Calculated properties

Formula & Space group & Case & Functional & Remark & Result & experimental value \\
\hline
Al3YN4 & #215 & - & DFT (r2SCAN) & - & CBM effective mass 0.27 m_0 & - \\
Ga2S2Se & P-3m1 & at 1.5 GPa & PBE+D3(BJ) & - & mean atomic volume 21.9 Å3/atom & - \\
NiMnInAl & #123 & +3% biaxial strain in the (001) plane & MACE-MPA-0 (machine-learned potential) & - & strain-induced change in total energy 7.481 meV/atom; mean in-plane stress σ_∥ (positive = tensile) 2.728 GPa & - \\
Cu4Ni3 & #12 & - & DFT (PBEsol) & - & maximum local spin moment 0.124 Bohr magnetons & - \\
Cs2SiF6 & #225 & +2% uniaxial strain along [111], other dimensions held & DFT (PBEsol) & - & lowest q = 0 optical phonon frequency ν_opt (minus sign if imaginary) 56.38 cm⁻¹; mean electronic dielectric constant ε_∞ 2.033; static refractive index n(0) averaged over directions 1.426; birefringence (n_e − n_o) -0.001 & unstrained Cs2SiF6 (cubic, Fm-3m): refractive index 1.391 (at 589 nm) \\
Al2PAs & #156 & +1.5% uniaxial strain along [11-20], other dimensions held & PET-OMat-S (machine-learned potential) & - & strain-induced change in total energy 2.117 meV/atom; σ (uniaxial, tension positive) 2.012 GPa & - \\
Ni3Cu3Sn2 & R-3m & at 5 GPa & DFT (PBE) & - & relative volume variation -3.362 % & - \\
AlCuPt2 & #119 & - & PET-MAD-S 1.6 (machine-learned potential) & without LO-TO splitting & highest Γ-point phonon frequency 239 cm⁻¹ & - \\
TiSiO4 & #65 & -1% biaxial strain in the (001) plane & MACE-MPA-0+D3(BJ) (machine-learned potential) & - & lowest q = 0 optical phonon frequency ν_opt (minus sign if imaginary) 172.5 cm⁻¹ & - \\
Al3Ir2Mn3 & #187 & +2% uniaxial strain along [0001] & DFT (PBE) & - & average strain perpendicular to the loading direction -0.195 % & - \\
S & #154 & +0.75% biaxial strain in the (0001) plane & PBEsol+D3 & without LO-TO splitting & highest Γ-point phonon frequency 489 cm⁻¹ & unstrained S (Fddd): highest zone-centre phonon 477 cm⁻¹ (the highest of the modes with A_g symmetry, below 20 K, by vibrational spectroscopy) \\
Bi5Sb3 & R3m & -1.6% uniaxial strain along [11-20] & DFT (r2SCAN) & - & strain-induced change in total energy 1.564 meV/atom; σ (uniaxial, tension positive) -0.895 GPa & - \\
L10 ZnPt & - & +2% biaxial strain in the (001) plane & DFT-LDA & - & lowest q = 0 optical phonon frequency ν_opt (minus sign if imaginary) 170.6 cm⁻¹ & - \\
InKCs2I6 & #225 & -2.4% biaxial strain in the (001) plane & DFT (PBE) & doubtful & hole effective mass (harmonic mean over directions) 1.073 m_0 & - \\
BN & Fmm2 & -2.4% biaxial strain in the (010) plane & GFN1-xTB (tight binding) & - & lowest q = 0 optical phonon frequency ν_opt (minus sign if imaginary) 598.7 cm⁻¹ & - \\
MoWN2 & #164 & +2% biaxial strain in the (11-20) plane & DFT (PBEsol) & - & electronic DOS in a window of about ±0.2 eV centered on the Fermi energy 0.467 states/eV per atom; average Fermi velocity 7.064 10⁵ m/s; strain-induced change in total energy 18.32 meV/atom; mean in-plane stress σ_∥ (positive = tensile) 15.13 GPa & - \\
La2RuAlO6 & I4/m & -2.4% uniaxial strain along [001] & DFT (PBE) & - & average strain perpendicular to the loading direction 0.844 % & - \\
Al2Hf3Ba3C2 & #115 & - & DFT (r2SCAN) & doubtful: it includes the strain energy of another functional's geometry & formation energy 0.22 eV atom⁻¹ & - \\
BaMg2P2 & P-3m1 & - & MACE-MPA-0 (machine-learned potential) & - & bulk elastic modulus 59 GPa & - \\
TiNbHf2O8 & #111 & +1.5% biaxial strain in the (001) plane & DFT (PBEsol) & doubtful: the cells may be in different spin or electronic states, so their differences needn't come from the stated change & mean atomic volume 10.7 Å3/atom & - \\
β-quartz SiO2 & - & +3% biaxial strain in the (10-10) plane, other dimensions held & GLLB-SC & - & CBM effective mass 0.55 m_0 & SiO2 (amorphous): electron mass 0.5 m_e (film, tunnelling effective mass, thermally grown thin oxide, Fowler-Nordheim tunnelling) \\
Sn2ZnCdCu4S8 & #111 & -0.5% biaxial strain in the (001) plane & hybrid DFT (HSE06) & - & theoretical energy gap 1.16 eV & - \\
Co6YGe6 & #191 & - & DFT (PBE) & - & formation energy -0.34 eV atom⁻¹ & - \\
Ag2Li2SeTe & #99 & - & DFT (PBEsol) & - & lowest q = 0 optical phonon frequency ν_opt (minus sign if imaginary) 57.57 cm⁻¹ & - \\